DFT results

Compound & Space group & Case & Functional & Remark & Result & observed \\
\hline
CuAu-ordered Ga2AsP & P-4m2 & (113) surface & r2SCAN & - & surface energy 1.0 J/m² & - \\
Ba2V2O7 & P-1 & - & r²SCAN with the gap of HSE06, with independent particles & - & film's extinction coefficient k at 193 nm 0.79; film's refractive index n at 193 nm 2.15 & - \\
MnFe4 & Fmmm, orthorhombic & - & r²SCAN+DMFT at 600 K with a fixed double counting, paramagnetic, with an assumed rate for phonons & - & resistivity at 600 K by DMFT 73 μΩ cm; Seebeck coefficient at 600 K by DMFT -0.4 μV/K & - \\
Tm4BS3 & R-3m & - & r2SCAN & 4f moments left out; the magnetic order is undecided & net moment 0.0 μB per atom & - \\
Hf4PdCu & Cmmm & - & Meep, on r²SCAN & - & wire-grid extinction ratio at 248 nm 30.4 dB; wire-grid transmittance at 248 nm 45 % & - \\
K3Tl3Bi2 & Cmcm & - & r2SCAN & - & volume 41 Å³ per atom & - \\
Hf5NbN6 & C2/m, monoclinic & - & r2SCAN & - & energy of formation -1.8 eV per atom & - \\
Ti6Sn2Si & P-62m, hexagonal & - & r2SCAN & - & energy of formation -0.5 eV per atom & - \\
SrGa2S4 & Cccm, orthorhombic & - & r2SCAN & - & density 3.53 g/cm³; energy above competing phases 14 meV/atom; cohesive energy 4.12 eV/atom & - \\
YCBr & C2/m, monoclinic & - & isotropic Eliashberg theory in r²SCAN & - & superconducting temperature by isotropic Eliashberg theory 6.1 K & superconducting temperature 5.04 K \\
Ba3SeO6 & C2/m, monoclinic & - & HSEsol, of the electrons alone, at long wavelengths & - & birefringence 0.010; refractive index 1.949 & - \\
Y4SnTe3 & Cmmm, orthorhombic & - & r²SCAN, for the best-conducting or the mean polarisation & above a zero of ε1 at 1.27 eV that is too damped to count & energy of the lowest plasmon for the best-conducting or the mean polarisation 15.55 eV & - \\
CaLa2Sb2 & I4/mmm & (001) surface & r²SCAN+rVV10 & - & surface energy 0.8 J/m² & - \\
Ra4Hf3TiO12 & P4/mmm, tetragonal & - & r2SCAN & - & shear modulus 109 GPa; Young's modulus 269 GPa & - \\
MnFeAl4 & P4/mmm & (110) surface & r2SCAN & - & work function 4.3 eV & - \\
Hg4Te3S & P-43m & temperature: 300 & HSE06 & - & share of the heat-carrying phonons' scattering that is by four-phonon collisions at 300 K by the Boltzmann equation in HSE06 55.9 %; free path beyond which half of the heat is carried at 300 K by the Boltzmann equation in HSE06 4.0 nm & - \\
La4S3 & I-43d, cubic & - & r2SCAN & - & volume 25 Å³ per atom & - \\
CaAu2O4 & I4_1/a, tetragonal & - & r2SCAN & - & shear modulus 53 GPa; Young's modulus 138 GPa & - \\
Y2Te4O11 & C2/c & - & PBE0 & without LO-TO splitting & top optical phonon 811 cm⁻¹ & - \\
Y5Ga2O2 & Imma, orthorhombic & - & r2SCAN & - & volume 22 Å³ per atom & - \\
CsGeB3O7 & Pna2_1, orthorhombic & - & r2SCAN & - & computed band gap 5.5 eV & band gap 5.76 eV \\
Ni2Se & P4/nmm & - & r2SCAN & - & density 8.40 g/cm³; energy above competing phases 240 meV/atom; cohesive energy 3.93 eV/atom; states at Fermi level 0.85 per eV per atom & - \\
RbCO2N4 & C2/c, monoclinic & (110) facet & r2SCAN & may be polar & surface energy 0.2 J/m² & - \\
Mn2TiO4 & P4_322, tetragonal & - & Boltzmann equation in r²SCAN+U & without scattering by spins & ratio of the lattice thermal conductivity in r2SCAN+U at 300 K in the best direction to that in the worst 1.05; lattice thermal conductivity in r2SCAN+U at 300 K in the worst direction 6.90 W/(m K); mean lattice thermal conductivity at 300 K by the Boltzmann equation in r2SCAN+U 7.03 W/(m K) & - \\